First-principles data

With PET-OMat-S (machine-learned potential), we obtain for β-quartz O2Si ((0001) biaxial strain, ε = +3%) a cell volume per atom of 14 A^3/atom. As measured, unstrained O2Si (P6222) has a volume of 13.23 Å³/atom (diffraction).
With rev-vdW-DF2, we obtain for Si2TaTi in P-6m2 a calculated bandgap energy of 0.0 eV.
With MACE-MPA-0 (machine-learned potential), we obtain for ordered Na0.5Li0.5S in P3m1 (P3m1 chemical order, 50% hetero-pairs) a cell volume per atom of 20 A^3/atom.
With PBEsol, we obtain for a sheet of InSbSe2Te (on the lattice of BiSbSe2Te) (remark: doubtful) an E_vac − E_CBM of 5.0 eV.
With PBEsol, we obtain for ordered In0.25Ga0.25Al0.5N in P3m1 (+1% strain applied along the [1-100] axis) a directionally averaged hole effective mass (harmonic mean) of 0.664 m_0, a ΔE vs. the undeformed cell of 0.876 meV atom⁻¹ and a uniaxial tensile stress (negative in compression) of 2.483 GPa.
Calculations on Cd2N4WZn in Pc ((001) biaxial strain, ε = +1.5%) with GLLB-SC yield an electron effective mass m* of 0.68 m_0.
Calculations on Co3Cu3Ni2 in P-6m2 with PET-OMat-S (machine-learned potential) yield a K_0 of 150 GPa.
Calculations on C3Ge2SnTa4 in P3m1 with PBE yield a cell volume per atom of 17 A^3/atom.
With MACE-MPA-0 (machine-learned potential), we obtain for ordered Hf0.4Zr0.6O2 in I4/mmm ((001) biaxial strain, ε = +1%) a ΔE vs. the undeformed cell of 4.079 meV atom⁻¹ and an average in-plane stress (tensile positive) of 5.728 GPa.
With LDA, we obtain for Mn2P2Sb in P63/mmc (remark: doubtful: it includes the strain energy of another functional's geometry) a formation energy from the elements of 0.0 eV per atom.
With HSE03, we obtain for ordered Hf0.25Zr0.5Ti0.25O2 in P-4m2 a calculated minimum direct energy gap of 3.468 eV.
Calculations on a two-dimensional (2D) nanosheet of SSeZr with revTPSS yield a formation energy from the elements of -1.5 eV per atom.
Calculations on SnGeBi2Te5 in R3m (+3% shear strain between [1-100] and [0001]) with rev-vdW-DF2 yield an average nearest-neighbor distance ⟨d_NN⟩ of 3.023 angstrom, a shortest Te nearest-neighbour distance of 2.860 angstrom and a maximum first-shell Te–neighbour separation r_max of 3.416 angstrom.
With PBEsol, we obtain for ordered Mg0.5Zn0.5S0.5Se0.5 in P3m1 (uniaxial ε_[0001] = +1.6%, ε_⊥ = 0) an average nearest-neighbor distance ⟨d_NN⟩ of 2.412 angstrom, a shortest Se nearest-neighbour distance of 2.457 angstrom and a maximum first-shell Se–neighbour separation r_max of 2.605 angstrom.
Calculations on Ga3P2As in Cc (-2% biaxial strain in the (001) plane) with HSE06@PBE yield a calculated minimum direct energy gap of 2.396 eV.
With optB88-vdW, we obtain for BeFeNi2 in P4/mmm a net spin moment of 0.8 Bohr magnetons per atom.
With PBEsol, we obtain for CN5V6 in P2/m a formation energy from the elements of -1.1 eV per atom.
With LDA, we obtain for GeLaO8SiTa in I-4m2 (remark: doubtful) an electron effective mass m* of 1.88 m_0.
Calculations on F2LuN2Ta in P-4m2 with PBE yield a formation energy from the elements of -2.3 eV per atom.
With PBE, we obtain for LiHF2 in R-3m (remark: doubtful) a static dielectric constant ε_0 of 12.
Calculations on α-Br3CsPb with GLLB-SC yield an electron effective mass m* of 0.25 m_0.
With PBE, we obtain for Al3As2Sb in I-4m2 (+0.75% uniaxial strain along [001]) a directionally averaged hole effective mass (harmonic mean) of 0.196 m_0, a ΔE vs. the undeformed cell of 0.272 meV atom⁻¹ and a uniaxial tensile stress (negative in compression) of 0.486 GPa.
Calculations on SnGe2 in P3m1 with GFN1-xTB (tight binding) yield a K_0 of 65 GPa.
Calculations on Al3CuLi2O6 in C2/m with SevenNet-l3i5 (machine-learned potential) yield a lowest optical-branch frequency at the BZ center (negative for an imaginary mode) of -139.3 cm^-1.